Calculations on neutral boron on the platinum site (6-fold site) in BaLaPt$_8$B$_2$ [P6/mmm] (supercell size: 36 atoms) with hybrid DFT (HSE06) yield a density of states within about 0.4 eV of the Fermi level of 0.263 states/eV per atom.
With rVV10, we obtain for a neutral selenium vacancy (site 7 of 9) in Sn$_2$Pt$_3$SSe$_9$ [P3m1] (supercell size: 45 atoms) a density of states within about 0.4 eV of the Fermi level of 0.215 states/eV per atom.
With DFT (r2SCAN), we obtain for ordered MnCo$_2$Ga$_{0.75}$Al$_{0.25}$ [R$\bar{3}$m] a density of states within about 0.4 eV of the Fermi level of 0.765 states/eV per atom, a spin polarisation near the Fermi level of 12.90 % and a largest spin moment on one atom of 3.013 μB.
Calculations on neutral molybdenum on the tantalum site in Ta$_2$MoN$_3$ [P$\bar{6}$m2] (supercell size: 24 atoms) with DFT (r2SCAN) yield a density of states within about 0.4 eV of the Fermi level of 0.362 states/eV per atom.
With PBEsol+U, we obtain for a neutral O interstitial in Ti5TaC5 [P-1] (33-atom cell) a density of states within about 0.4 eV of the Fermi level of 0.316 states/eV per atom.
With optB88-vdW, we obtain for a platinum-on-copper substitution (site 1 of 3) in PdCu$_5$ [Cmmm] (1 in every 30 substituted) a density of states within about 0.4 eV of the Fermi level of 0.309 states/eV per atom.
Calculations on Pd2ZnIn [P4/mmm] with r2SCAN-L yield a density of states within about 0.4 eV of the Fermi level of 0.382 states/eV per atom.
Calculations on LaZrSi [P4/nmm] with DFT (r2SCAN) yield a density of states within about 0.4 eV of the Fermi level of 1.089 states/eV per atom.
Calculations on Ag$_2$Al [P4/nmm] with r2SCAN+SOC (remark: doubtful) yield a density of states within about 0.4 eV of the Fermi level of 0.351 states/eV per atom.
With HSE12s, we obtain for a zinc-on-nickel substitution in NiAu$_3$ [C2/m] (1 in every 8 substituted) a density of states within about 0.4 eV of the Fermi level of 0.312 states/eV per atom.
Calculations on Ca$_2$RhAl$_3$ [P6$_3$/mmc] with DFT (PBEsol) yield a density of states within about 0.4 eV of the Fermi level of 0.507 states/eV per atom, a shear modulus (Hill average) of 50.10 GPa, a Young's modulus (Hill average) of 123.5 GPa, an elastic constant C11 of 129.1 GPa, an elastic constant C12 of 41.42 GPa and an elastic constant C13 of 46.75 GPa.
With rev-vdW-DF2, we obtain for neutral indium on the tin site (4-fold site) in La$_2$Rh$_4$InSn$_3$ [P$\bar{4}$m2] (supercell size: 30 atoms) a density of states within about 0.4 eV of the Fermi level of 0.744 states/eV per atom.
Calculations on a carbon-on-nitrogen substitution in ordered Ti$_2$Sn$_{0.5}$Si$_{0.5}$N [P$\bar{6}$m2] (1 in every 8 substituted) with vdW-DF3-opt1 yield a density of states within about 0.4 eV of the Fermi level of 0.564 states/eV per atom.
With DFT (r2SCAN), we obtain for neutral tantalum on the iridium site in Hf$_2$TaIr [P4/mmm] (supercell size: 32 atoms) a density of states within about 0.4 eV of the Fermi level of 0.870 states/eV per atom.
Calculations on a neutral Ge vacancy (site 11 of 14) in SnGe7 [Pm] (32-atom cell) with hybrid DFT (HSE06) yield a density of states within about 0.4 eV of the Fermi level of 0.131 states/eV per atom.
Calculations on a tin-on-palladium substitution in B2 PdAl [Pm$\bar{3}$m] (1 in every 16 substituted) with DFT (r2SCAN) yield a density of states within about 0.4 eV of the Fermi level of 0.271 states/eV per atom.
Calculations on a neutral silicon vacancy (next to 6 Cu, 2 Hf and 1 Ti) in Hf$_2$TiCu$_4$Si$_4$ [C2/m] (supercell size: 33 atoms) with r2SCAN+SOC yield a density of states within about 0.4 eV of the Fermi level of 0.447 states/eV per atom.
With DFT (r2SCAN), we obtain for a gold-on-palladium substitution in Ta$_3$Pd$_2$ [I4/mmm] (doped with 25% gold) a density of states within about 0.4 eV of the Fermi level of 0.669 states/eV per atom.
Calculations on Sc8CN3S3 [R-3m] with AM05 yield a density of states within about 0.4 eV of the Fermi level of 0.366 states/eV per atom.
With HISS, we obtain for MoCo$_8$ [I4/mmm] (remark: doubtful: the cells may be in different spin or electronic states, so their differences needn't come from the stated change) a density of states within about 0.4 eV of the Fermi level of 0.335 states/eV per atom, a spin polarisation near the Fermi level of 37.46 % and a largest spin moment on one atom of 2.163 μB.
Calculations on a neutral strontium vacancy (site 1 of 2) in Sr$_3$HfNb$_2$O$_9$ [P4/mmm] (supercell size: 30 atoms) with r2SCAN+rVV10 yield a density of states within about 0.4 eV of the Fermi level of 0.179 states/eV per atom.
Calculations on an antimony-on-selenium substitution (site 2 of 3) in TaW$_3$S$_2$Se$_6$ [P$\bar{6}$m2] (doped with 16.7% antimony) with rVV10 yield a density of states within about 0.4 eV of the Fermi level of 0.383 states/eV per atom.
Calculations on neutral ruthenium on the lanthanum site in LaYRu$_2$Zn [Imm2] (supercell size: 30 atoms) with DFT (r2SCAN) yield a density of states within about 0.4 eV of the Fermi level of 0.702 states/eV per atom.
With DFT (PBEsol), we obtain for Si substituting for Ti in Ti3Sn [Pm-3m] (1 in 24) a density of states within about 0.4 eV of the Fermi level of 1.332 states/eV per atom.
Calculations on O substituting for N (site 1 of 2) in Mn4ZnN3 [P63/mmc] (5.56% O) with DFT (r2SCAN) yield a density of states within about 0.4 eV of the Fermi level of 0.480 states/eV per atom, a spin polarisation near the Fermi level of 13.90 %, a net spin moment of the cell of 87.26 μB and a largest spin moment on one atom of 3.575 μB.
With HSEsol, we obtain for a silicon-on-germanium substitution (site 3 of 4) in Zr$_2$CuGe$_4$ [Cmcm] (doped with 12.5% silicon) a density of states within about 0.4 eV of the Fermi level of 0.227 states/eV per atom.
Calculations on a neutral yttrium vacancy (site 2 of 3) in Y$_5$CS$_5$ [P$\bar{1}$] (supercell size: 33 atoms) with hybrid DFT (HSE06) yield a density of states within about 0.4 eV of the Fermi level of 0.002 states/eV per atom.
With DFT (r2SCAN), we obtain for L10 NiFe [P4/mmm] a density of states within about 0.4 eV of the Fermi level of 0.590 states/eV per atom, a spin polarisation near the Fermi level of -55.23 % and a largest spin moment on one atom of 3.040 μB. As measured, NiFe (alloy, Fm-3m) has an ordered moment of 2.6 μB (for Fe, neutron diffuse scattering).
Calculations on Zr$_2$V$_3$Al [R$\bar{3}$m] with DFT (PBEsol) yield a density of states within about 0.4 eV of the Fermi level of 1.504 states/eV per atom.
With r2SCAN-L, we obtain for a lanthanum-on-niobium substitution in Nb$_3$S$_4$ [P6$_3$/m] (1 in every 12 substituted) a density of states within about 0.4 eV of the Fermi level of 0.376 states/eV per atom.
With rVV10, we obtain for a cadmium-on-vanadium substitution in 1T-vanadium disulfide (1 in every 9 substituted) a density of states within about 0.4 eV of the Fermi level of 0.698 states/eV per atom, a spin polarisation near the Fermi level of 35.87 %, a net spin moment of the cell of 5.256 μB and a largest spin moment on one atom of 0.843 μB.
With DFT (PBEsol), we obtain for Mg2Co2Si [P4/mbm] a density of states within about 0.4 eV of the Fermi level of 0.592 states/eV per atom.